* tetragonal Cu2CoHfSe4 [I-42m]: PET-OMat-S (machine-learned potential) heat of formation -0.44 eV atom⁻¹
* rhombohedral CIn4Cl6O [R3m]: rev-vdW-DF2 heat of formation -0.82 eV atom⁻¹
* triclinic C6H3I2NTe3 [P-1]: SevenNet-l3i5 (machine-learned potential) (remark: doubtful: it includes the strain energy of another functional's geometry) heat of formation 0.22 eV atom⁻¹
* tetragonal Cr5Rh [P4/mmm]: rMS-RPBEl (remark: doubtful) heat of formation 0.04 eV atom⁻¹
* hexagonal Zr3PtPdNiAl3 [P-62m]: GGA-PBEsol heat of formation -0.84 eV atom⁻¹
* rhombohedral Pt2Sn5 [R-3m]: PET-OMAD-S (machine-learned potential) heat of formation -0.36 eV atom⁻¹
* cubic NaAg3HfTe4 [P-43m]: MACE-MPA-0 (machine-learned potential) heat of formation -0.51 eV atom⁻¹
* hexagonal HfFe6Ge4Si2 [P6/mmm]: PET-OMat-S (machine-learned potential) heat of formation -0.33 eV atom⁻¹
* monoclinic PbMgSe2 [C2/m]: PET-MAD-S 1.6 (machine-learned potential) heat of formation -1.02 eV atom⁻¹
* SrVCoP2 [I-4m2]: r²SCAN (remark: doubtful) heat of formation -0.92 eV atom⁻¹
* tetragonal Ba2Y2Sn2O [I4/mmm]: HSE (remark: doubtful: it includes the strain energy of another functional's geometry) heat of formation -1.53 eV atom⁻¹
* rhombohedral Cd2BiCl [R3m]: PET-OMAD-S (machine-learned potential) heat of formation -0.18 eV atom⁻¹
* monoclinic Sc6Se5 [C2/m]: GAM heat of formation -0.89 eV atom⁻¹
* tetragonal Sc3NiZn2 [P4/mmm]: PET-OMat-S (machine-learned potential) heat of formation -0.42 eV atom⁻¹
* tetragonal Ti5Co4Cu [P4/mmm]: SevenNet-0 (machine-learned potential) heat of formation -0.38 eV atom⁻¹
* trigonal ordered ZrReS0.5Te3.5 [P3m1]: GGA-PBEsol (remark: doubtful: it includes the strain energy of another functional's geometry) heat of formation -0.31 eV atom⁻¹
* In2Sn5 [R-3m]: r²SCAN heat of formation 0.18 eV atom⁻¹
* HfTi2Pt4Sb4 [Aem2]: PET-OMat-S (machine-learned potential) heat of formation -0.75 eV atom⁻¹
* tetragonal TiPd3 [I4/mmm]: PET-OMat-S (machine-learned potential) heat of formation -0.61 eV atom⁻¹; vs experiment: TiPd3 (P63/mmc): formation enthalpy -260 kJ/mol, or -0.674 eV per atom
* WNbS4 [P-6m2]: DFT-LDA heat of formation -1.14 eV atom⁻¹
* monoclinic ordered Sc2Si0.5Ge0.5Te [P2/m]: MACE-MPA-0 (machine-learned potential) heat of formation -1.00 eV atom⁻¹
* monoclinic BaPbHgO2Cl2 [Cm]: DFT-LDA (remark: doubtful: it includes the strain energy of another functional's geometry) heat of formation -1.76 eV atom⁻¹
* tetragonal Hg3SnSe2Te2 [P4mm]: r²SCAN heat of formation -0.17 eV atom⁻¹
* Cu9Ni2Au [P4/mmm]: DFT-LDA (remark: doubtful: it includes the strain energy of another functional's geometry) heat of formation 0.00 eV atom⁻¹
* trigonal TiGe2O6 [P-31m]: TPSS heat of formation -2.08 eV atom⁻¹
* monoclinic ordered BiYTe1.5S1.5 [Pm]: rVV10 heat of formation -1.02 eV atom⁻¹
* tetragonal Tl8Al [I4/mmm]: HSE heat of formation 0.09 eV atom⁻¹
* orthorhombic B3AlSb3As [Pmm2]: r²SCAN heat of formation 0.21 eV atom⁻¹
* monoclinic ordered Y2Hf1.5Ti1.5O9 [Cm]: r²SCAN+rVV10 (remark: doubtful: it includes the strain energy of another functional's geometry) heat of formation -3.70 eV atom⁻¹
* monoclinic K2PbBr4 [C2/m]: RPA@r²SCAN heat of formation -1.65 eV atom⁻¹
* CuAgCdSnSe2Te2 [P1]: GGA-PBEsol heat of formation -0.24 eV atom⁻¹
* cubic Ti6Ga2C [Fm-3m]: PET-OMat-S (machine-learned potential) heat of formation -0.48 eV atom⁻¹